Computed values

Calculations on CsCl-type LuAu (biaxially strained by -3% in the (111) plane) with PET-OMat-S (machine-learned potential) yield a volume of 21.3 Å³ per atom. In experiments on unstrained LuAu (Pm-3m), the volume is 21.35 Å³/atom (diffraction). With r2SCAN, we obtain for AuSn8Sb (C222) (at 8 GPa) a calculated band gap of 0.00 eV. Calculations on TiTaRuCu (F-43m) (at 4 GPa) with PBE yield a volume of 14.9 Å³ per atom. Calculations on a free-standing 2D crystal of Ge1 S1 Se1 Sn1 (uniaxial ε = -1% along the shortest lattice translation) with GLLB-SC yield a conduction-band effective mass of 0.19 m_0. Calculations on trigonal Ge1 Si5 Sn2 (No. 156) with PBE (remark: doubtful: it includes the strain energy of another functional's geometry) yield a formation energy of 0.14 eV/atom. Calculations on tetragonal Bi2 O1 Se2 (No. 129) with PBE+D3(BJ) yield an elastic stiffness coefficient c<sub>33</sub> of 73.13 GPa and an elastic stiffness coefficient c<sub>44</sub> of 11.10 GPa. Calculations on monoclinic Cd2 S1 Se1 (No. 8) with RPBE yield a hole effective mass m<sub>h</sub>* harmonically averaged over directions of 0.286 m_0. Calculations on tetragonal Hf1 Mn2 O9 Sr3 (No. 99) with r2SCAN yield a magnetization M of 0.00 μB per atom. Calculations on hexagonal Al1 Hf1 N3 Ti3 (No. 187) with PET-OMAD-S (machine-learned potential) yield a formation energy of -1.62 eV/atom. Calculations on monoclinic Cd3 Se1 Te2 (No. 8) (+1% strain applied along the [001] axis) with PBE yield a hole effective mass m<sub>h</sub>* harmonically averaged over directions of 0.147 m_0. With GFN1-xTB (tight binding), we obtain for cubic Ru (No. 225) a θ<sub>D</sub>^el of 481.4 K. In experiments on Ru (hexagonal, P63/mmc), the Debye temperature is 600 K. Calculations on trigonal C6 Pb1 Si5 (No. 156) (biaxially strained by -1.2% in the (0001) plane) with PET-OMat-S (machine-learned potential) yield a volume of 11.4 Å³ per atom. With PBE, we obtain for Ti3W4 (Fmmm) a volume of 16.4 Å³ per atom. Calculations on Tc2Al (I4/mmm) (-2.25% uniaxial strain along [001], other dimensions held) with PBEsol yield an electronic density of states near the Fermi level (within about 0.2 eV) of 0.526 states/eV per atom, a Fermi velocity averaged over the Fermi surface of 4.519 10⁵ m/s, a strain energy per atom of 7.376 meV/atom and a uniaxial tensile stress (negative in compression) of -7.377 GPa. With MS2, we obtain for trigonal Cd1 N1 Sb1 Zr1 (No. 156) (remark: doubtful) an electronic density of states near the Fermi level (within about 0.2 eV) of 0.063 states/eV per atom. Calculations on cubic Ba2 Si1 (No. 225) (biaxially strained by -0.75% in the (001) plane) with rSCAN yield a volume of 42.6 Å³ per atom. Calculations on Nb<sub>4</sub>AlC<sub>3</sub> MAX phase (ε<sub>biax</sub> = -2.25% in the (11-20) plane, all other strains zero) with r2SCAN yield an avg. NN distance r<sub>NN</sub> of 2.240 angstrom, a d<sub>min</sub>(Nb–first shell) of 2.130 angstrom and a first-shell Nb bond distance (max.) of 2.231 angstrom. Calculations on H2O (I41/amd) with rev-vdW-DF2 yield a volume of 6.1 Å³ per atom. As measured, it has a volume of 6.20 Å³/atom (diffraction). Calculations on tetragonal Al2 Ge1 V1 (No. 123) with PBEsol yield an electronic density of states near the Fermi level (within about 0.2 eV) of 0.612 states/eV per atom, a Fermi velocity averaged over the Fermi surface of 3.936 10⁵ m/s, a spin polarisation of the electronic states near the Fermi level of 4.47 % and a largest local magnetic moment (spin contribution) of 1.117 μB. With PBE, we obtain for tetragonal Cl5 Cs3 Zn1 (No. 140) a volume of 37.4 Å³ per atom. In experiments on it, the volume is 34.39 Å³/atom (292 K, diffraction). Calculations on hexagonal close-packed Ir (at 20 gigapascals) with PBEsol yield an electronic density of states near the Fermi level (within about 0.2 eV) of 1.052 states/eV per atom. With vdW-DF-C09, we obtain for tetragonal Cd1 O6 Sn5 (No. 99) a volume of 17.3 Å³ per atom. With PBE, we obtain for Ni4Nb4Ge7 (I4/mmm) a lattice constant a of 13.05 angstrom and a c lattice constant of 5.153 angstrom. With PBE, we obtain for zinc-blende CdS (F-43m) (at 4 GPa) (remark: doubtful) a mean electronic dielectric constant ε<sub>∞</sub> of 6.123 and a polarization-averaged long-wavelength refractive index of 2.475. In the lab, CdS (hawleyite, F-43m) at ambient pressure shows a refractive index of 2.5 (at 589 nm). In the lab, CdS (zincblende, F-43m) at ambient pressure shows an electronic permittivity of 5.27. Calculations on L12 TaCo3 (Pm-3m) (+0.75% biaxial strain in the (110) plane) with CHGNet 0.3.0 (machine-learned potential) yield a volume of 12.2 Å³ per atom. When unstrained TaCo3 (Pm-3m) is measured, the volume is 12.36 Å³/atom (diffraction). With r2SCAN, we obtain for orthorhombic Cl2 O1 Sr2 (No. 65) (at 1.5 gigapascals) a first-shell O bond distance (max.) of 2.396 angstrom and a relative change in volume ΔV/V<sub>0</sub> of -3.203 %. Calculations on K2HgZnAs2 (P-6m2) with PBEsol yield a calculated band gap of 0.00 eV. With PBEsol, we obtain for orthorhombic Ga1 In2 Se1 Te2 (No. 71) (-1.5% strain applied along the [010] axis) an electronic density of states near the Fermi level (within about 0.2 eV) of 0.378 states/eV per atom, a strain energy per atom of 1.851 meV/atom and a uniaxial tensile stress (negative in compression) of -1.456 GPa. Calculations on rhombohedral Ge2 Si1 Sn1 (No. 160) (biaxially strained by +1% in the (10-10) plane) with PBEsol yield an electronic density of states near the Fermi level (within about 0.2 eV) of 0.058 states/eV per atom, a strain energy per atom of 1.892 meV/atom and an average in-plane stress (tensile positive) of 1.258 GPa. With PBEsol, we obtain for tetragonal Ga1 In2 P3 (No. 119) a lowest zone-center optical phonon frequency (negative if imaginary) of 63.04 cm⁻¹. With rev-vdW-DF2, we obtain for orthorhombic S1 Se3 Zn4 (No. 25) a volume of 20.7 Å³ per atom. With PBEsol, we obtain for Ca2ZrTiO6 (P4/mmm) a formation energy of -3.19 eV/atom.